Task: estimate the r²SCAN result for Ca3AuGe3 (C2/m).
Answer: volume per atom 23.2 A^3/atom

Q: What does r²SCAN+U give for vanadium sesquioxide (V2O3) (P1)?
A: The volume per atom is 10.4 A^3/atom.
Measurements on V2O3 (R-3c) find a volume of 9.91 Å³/atom (diffraction).

Task: estimate the r²SCAN result for Pd5GeP (P4/mmm).
Answer: volume per atom 14.9 A^3/atom

Q: What does r²SCAN+U give for Sr2YCu2MnO7 (Ima2)?
A: The volume per atom is 12.9 A^3/atom.

Task: estimate the r²SCAN result for Na2ScF5 (Cmcm).
Answer: volume per atom 15.6 A^3/atom

Q: What does r²SCAN give for LaTiVO6 (P3)?
A: The volume per atom is 12.8 A^3/atom.

Q: What does r²SCAN give for Cu3Si (I4/mmm)?
A: The volume per atom is 11.6 A^3/atom.

Task: estimate the r²SCAN result for BaCuZn4 (C2/m).
Answer: volume per atom 20.4 A^3/atom

Task: estimate the r²SCAN result for Ca2Al3O5(OH)3 (Cmce).
Answer: volume per atom 11.0 A^3/atom

Task: estimate the r²SCAN result for YNiCu2Ga4 (R-3m).
Answer: volume per atom 15.6 A^3/atom

Q: What does r²SCAN+rVV10 give for BaBiAlSe4 (P21/m)?
A: The volume per atom is 28.8 A^3/atom.

Q: What does r²SCAN+rVV10 give for KNa2AuS2 (Pnnm)?
A: The volume per atom is 23.5 A^3/atom.